crystal & space group & system & theory & result & expt. \\
\hline
Rb$_4$MgMn$_3$F$_{12}$ & Im$\bar{3}$m, cubic & - & PBE+U & largest atomic spin magnetic moment 4.670 Bohr magnetons & - \\
FeReO$_4$ & C2/m, monoclinic & - & r2SCAN & largest atomic spin magnetic moment 3.970 Bohr magnetons & - \\
Ca$_2$YFe$_3$O$_8$ & P4/mmm, tetragonal & - & r2SCAN & largest atomic spin magnetic moment 3.930 Bohr magnetons & - \\
La5Co3Ga2 & I213 & - & PBE & largest atomic spin magnetic moment 0.000 Bohr magnetons & - \\
MgMnF4 & Cmmm & +1% uniaxial strain along [010] & LDA (VWN) & largest atomic spin magnetic moment 4.409 Bohr magnetons & - \\
EuV$_6$Sn$_6$ & P6/mmm, hexagonal & - & PBE+U & largest atomic spin magnetic moment 6.670 Bohr magnetons & - \\
CdMnTe2 & Cm & - & PBE+U & largest atomic spin magnetic moment 4.516 Bohr magnetons & - \\
NaSrNiO$_3$ & Cmce, orthorhombic & - & r2SCAN & largest atomic spin magnetic moment 1.760 Bohr magnetons & - \\
Ni & Fm-3m & spins alternating (111) planes & PBEsol & largest atomic spin magnetic moment 0.190 Bohr magnetons; energy with respect to the ferromagnetically initialized state 51.26 meV per Ni atom & Ni (fcc, Fm-3m): ordered moment 0.6 μB (for Ni, 0 K, neutron diffraction) \\
Ca3InNiO6 & R-3c & - & PBE+U & largest atomic spin magnetic moment 1.440 Bohr magnetons & - \\
Cu$_2$VSiO$_5$ & P2$_1$, monoclinic & - & PBE+U & largest atomic spin magnetic moment 1.860 Bohr magnetons & - \\
manganese selenide (MnSe) & P6$_3$/mmc, hexagonal & - & LAK & largest atomic spin magnetic moment 4.382 Bohr magnetons & - \\
chromium sulfide bromide (CrSBr) & - & ultrathin sheet, +1.2% uniaxial strain in its plane, at right angles to a shortest lattice vector & HSE06 & largest atomic spin magnetic moment 2.878 Bohr magnetons & - \\
Gd2FeB4 & Ibam & - & PBE+U & largest atomic spin magnetic moment 6.920 Bohr magnetons & - \\
CdMnO2 & C2/m & - & PBE+U & largest atomic spin magnetic moment 4.238 Bohr magnetons & - \\
chromium nitride (CrN) & I4/mmm, tetragonal & +1% uniaxial strain along [001] & revPBE & largest atomic spin magnetic moment 2.151 Bohr magnetons & unstrained CrN (phase not stated): ordered moment 2.36 μB (for Cr, 4.2 K, low-temperature distorted phase, neutron diffraction) \\
M'-type dysprosium tantalate & - & -1% biaxial strain in the (010) plane & PBEsol & largest atomic spin magnetic moment 4.844 Bohr magnetons; energy difference ΔE with respect to the unstrained lattice 2.954 meV atom⁻¹; mean in-plane stress σ$_∥$ (positive = tensile) -3.461 GPa & - \\
Fe$_2$NiO$_3$ & C2/m, monoclinic & - & r2SCAN & largest atomic spin magnetic moment 3.570 Bohr magnetons & - \\
CaFe$_3$Al$_9$ & R32, rhombohedral & - & PBE & largest atomic spin magnetic moment 0.880 Bohr magnetons & - \\
SRO (SrRuO$_3$) & Imma, orthorhombic & +1.5% biaxial strain in the (001) plane & HSE03 & largest atomic spin magnetic moment 1.177 Bohr magnetons & unstrained SrRuO3 (Pnma): ordered moment 1.4 μB (for Ru, neutron powder diffraction) \\
TiHf$_2$VO$_8$ & P2, monoclinic & on the lattice of TiHf2NbO8 & SCAN & largest atomic spin magnetic moment 0.980 Bohr magnetons & - \\
CuRh$_2$O$_4$ & Fd$\bar{3}$m, cubic & - & PBE & largest atomic spin magnetic moment 0.303 Bohr magnetons & CuRh2O4 (I41/amd): ordered moment 0.56 μB (for Cu, reduced by quantum fluctuations, at 4 K, by neutron diffraction, on a powder) \\
VO2 & Fm-3m & - & HSE06 & largest atomic spin magnetic moment 1.046 Bohr magnetons & - \\
Mn8Pd4B & Fd-3m & - & PBE & largest atomic spin magnetic moment 3.810 Bohr magnetons & - \\
EuGa2S2Se2 & Pm & +3% biaxial strain in the (001) plane & PBE & largest atomic spin magnetic moment 6.658 Bohr magnetons; energy difference ΔE with respect to the unstrained lattice 7.260 meV atom⁻¹; mean in-plane stress σ$_∥$ (positive = tensile) 1.531 GPa & - \\
MnP2GeSe6 & - & sheet & LDA & largest atomic spin magnetic moment 4.515 Bohr magnetons & - \\
lithium hexafluoromanganate(IV) (Li$_2$MnF$_6$) & P4$_2$/mnm, tetragonal & - & PBE & largest atomic spin magnetic moment 2.693 Bohr magnetons & - \\
Co$_2$Mn$_3$SbO$_8$ & R$\bar{3}$m, rhombohedral & - & PBE+U & largest atomic spin magnetic moment 4.420 Bohr magnetons & - \\
rhombohedral chromium(III) sulfide & R$\bar{3}$, rhombohedral & - & PBE & largest atomic spin magnetic moment 2.451 Bohr magnetons & ordered moment 1.82 μB (β, for Cr, 4.2 K, Cr III site) \\
Sr$_2$VIrO$_6$ & C2/m, monoclinic & - & PBE+U & largest atomic spin magnetic moment 0.000 Bohr magnetons & - \\
TiHf$_2$NbO$_8$ & P2, monoclinic & -1.5% uniaxial strain along [010] & r2SCAN & largest atomic spin magnetic moment 0.525 Bohr magnetons & - \\
MnPbO4 & Cmmm & - & PBE+U & largest atomic spin magnetic moment 3.305 Bohr magnetons & - \\